DFT results

With DFT (r2SCAN), we obtain for orthorhombic BaMnS$_2$ in Pnma a theoretical VBM–CBM gap of 2.1 eV.
With hybrid DFT (HSE06), we obtain for monoclinic CuTiF$_4$ in P2$_1$/c a theoretical VBM–CBM gap of 3.1 eV.
With hybrid DFT (HSE06), we obtain for BaSmFe2O5 in P4/mmm a V/N of 13 A^3/atom.
Calculations on monoclinic Ag$_3$NbO$_4$ in P2/c with DFT (r2SCAN) yield a V/N of 15 A^3/atom.
With r2SCAN0, we obtain for monoclinic Li$_2$SiO$_3$ in C2/m a theoretical VBM–CBM gap of 10.6 eV.
Calculations on orthorhombic VPdBe in Pnma with DFT (r2SCAN) yield a G of 66 GPa and a Young's modulus of 176 GPa.
With r2SCAN+U, we obtain for Cs2FeBr6 in Fm-3m a V/N of 34 A^3/atom.
With the learned potential PET-OMATPES, at its own relaxed structure and not DFT's, we obtain for rhombohedral CoGeB$_2$O$_6$ in R$\bar{3}$ a MLIP-optimized volume of 8.67 A^3/atom, a formation energy after relaxation with a machine-learned potential only of -2.060 eV per atom and a MLIP hull distance at the MLIP-optimized geometry of 17 meV per atom.
Calculations on tetragonal BaTiF$_6$ in P4$_2$/mcm with DFT (r2SCAN) yield a theoretical VBM–CBM gap of 5.3 eV.
With DFT (r2SCAN), we obtain for a (10$\bar{1}$0)-oriented hexagonal SmMgIn surface in P$\bar{6}$2m a specific surface energy of 1.2 J m⁻².
With DFT (r2SCAN), we obtain for tetragonal Sr$_3$Si$_2$O$_7$ in I4/mmm a V/N of 11 A^3/atom.
With r2SCAN+rVV10, we obtain for SnSi3S8 in P-4 a theoretical VBM–CBM gap of 2.8 eV.
With DFT (PBE), we obtain for hexagonal Ag$_4$GeTe$_3$ in P6$_3$/mmc a crystallographic density D$_x$ of 7.13 g/cm3, an E$_{compound}$ − E$_{competing}$ phases of 26 meV per atom and a crystal binding energy relative to isolated atoms of 2.67 eV per atom.
With DFT (r2SCAN), we obtain for NaAl(CO3)(OH)2 in Imma a total magnetic moment per atom of 0.0 Bohr magnetons per atom.
With DFT (r2SCAN), we obtain for K2FeH7 in Imm2 a net Bader charge of hydrogen of -0.34 e.
With r2SCANh, we obtain for Ti2O3F in Amm2 a theoretical VBM–CBM gap of 1.1 eV.
With DFT (r2SCAN), we obtain for orthorhombic Na$_2$PbS$_2$ in Pbcn a total magnetic moment per atom of 0.0 Bohr magnetons per atom.
With DFT (r2SCAN), we obtain for orthorhombic TiVB$_3$ in Pmma a formation enthalpy of -1.0 eV per atom.
Calculations on orthorhombic Li$_4$Mn$_2$P$_3$ in C222 with DFT (r2SCAN) yield a V/N of 16 A^3/atom.
Calculations on hexagonal EuGa$_2$ in P6$_3$/mmc with DFT (PBE) yield a total magnetic moment per atom of 2.3 Bohr magnetons per atom.
With DFT (r2SCAN), we obtain for rhombohedral Ta$_2$BTe$_2$ in R$\bar{3}$m a crystallographic density D$_x$ of 9.79 g/cm3, an E$_{compound}$ − E$_{competing}$ phases of 149 meV per atom, a crystal binding energy relative to isolated atoms of 5.79 eV per atom and a DOS(E$_F$) of 0.62 per eV per atom.
Calculations on orthorhombic Na$_3$AlP$_2$ in Ibam with LAK yield a V/N of 22 A^3/atom. In experiments on it, the volume is 22.63 Å³/atom (diffraction).
Calculations on BaB2O4 in P21/c with DFT (r2SCAN) yield a formation enthalpy of -2.9 eV per atom.
Calculations on cubic HfNi$_4$Au in F$\bar{4}$3m with DFT (r2SCAN) yield a formation enthalpy of -0.4 eV per atom.
Calculations on KCo2F6 in Cm with r2SCAN+U yield a theoretical direct band gap of 0.99 eV.
With r2SCAN+rVV10, we obtain for ZrICl in P21/m a V/N of 27 A^3/atom.
With DFT (PBE), we obtain for orthorhombic CeTcAl$_2$ in Cmcm a V/N of 19 A^3/atom.
Calculations on trigonal Sr$_2$MnTcO$_6$ in P$\bar{3}$m1 with r2SCAN+U yield a formation enthalpy of -2.5 eV per atom.
Calculations on orthorhombic Co$_3$FeO$_4$ in I222 with r2SCAN+U yield a V/N of 12 A^3/atom.
Calculations on HAsOBr2 in P-1 with a learned potential yield a relative energy of the lowest competing CSP structure (this crystal = 0, both MLIP-relaxed) of -21 meV per atom.
Calculations on orthorhombic Ta$_5$RuB$_4$ in Pmm2 with DFT (PBE) yield a total magnetic moment per atom of 0.0 Bohr magnetons per atom.
Calculations on cubic PbPdTe in P2$_1$3 with r2SCAN+rVV10 yield a bulk modulus K of 80 GPa.